Simulation summary

With r2SCAN+rVV10, we obtain for the (001) face of Cs<sub>2</sub>CrCl<sub>4</sub> (I4/mmm) (outermost layer CsCl, subsurface CrCl<sub>2</sub>) a work function of 2.54 eV.
Calculations on the (101) face of EuPd<sub>2</sub>Sb<sub>2</sub> (P4/nmm) (outermost layer half a plane of Eu, subsurface PdSb) with r2SCAN yield a surface energy of 0.79 J/m².
With r2SCAN, we obtain for the (100) surface of Sc5SiSe4 (I4/m) (ending in half a plane of ScSe over ScSi) a work function of 3.47 eV.
With HSE06, we obtain for the (100) face of Au<sub>2</sub>S (Pn-3m) (outermost layer half a plane of Au, subsurface S, from the bulk band edges) an electron affinity of 4.07 eV.
With r2SCAN with HSE06 band edges, we obtain for V<sub>O</sub> in Sr<sub>2</sub>BiScO<sub>6</sub> (P2<sub>1</sub>/c) (reduced coordinates (0.25, 0.71, 0.04), position 4e) (remark: further charges may be stable) an emission width at 300 K (hole capture at charge +1) of 0.60 eV.
Calculations on H<sub>i</sub> in Sc<sub>11</sub>Nb<sub>3</sub>O<sub>24</sub> (P1) (under the most favorable growth conditions for the defect) with r2SCAN with HSE06 band edges yield a formation energy with Fermi level in mid gap of 0.33 eV.
With HSE06, we obtain for interstitial H in Sr2Bi2O2S3 (C2/m) a transition level above valence band (+1/-1) of 1.82 eV and a transition level below conduction band (+1/-1) of 0.26 eV.
With HSE06, we obtain for the Li<sub>Zn</sub>-V<sub>In</sub> associate in InGaZnO<sub>4</sub> (P2/m) (chemically ordered alloy) (remark: Li_Zn–v_In(+1) can rearrange into a lower defect; the host may rearrange around Li_Zn–v_In(+1); a lower state of Li_Zn–v_In(+1) may be missing; Li_Zn–v_In can rearrange into a lower defect) a net spin moment (charge +1) of 3 μB.
With HSE06, we obtain for Al<sub>Hf</sub> in HfZrO<sub>4</sub> (Pc) (chemically ordered alloy) (remark: shallow levels aren't counted) a lowest stable charge of -1 e.
With HSE06, we obtain for the (10-10) face of MgHg<sub>4</sub>S<sub>5</sub> (P3m1) (outermost layer Mg<sub>2</sub>Hg<sub>3</sub>S<sub>5</sub>, subsurface Hg<sub>5</sub>S<sub>5</sub>, from the bulk band edges) an ionization energy of 6.07 eV.
In experiments on Sr2MgReO6 (I4/mmm), the volume is 12.30 Å³/atom (diffraction). Calculations on Sr2MgReO6 (I4/m) with r2SCAN yield a volume of 12.2 Å³ per atom.
With r2SCAN with HSE06 band edges, we obtain for Li<sub>Ca</sub> in SrCaSi (Pnma) (under the most favorable growth conditions for the defect) a formation energy with Fermi level at valence band top (charge 0) of 0.81 eV and a formation energy with Fermi level at valence band top (charge -1) of 0.82 eV.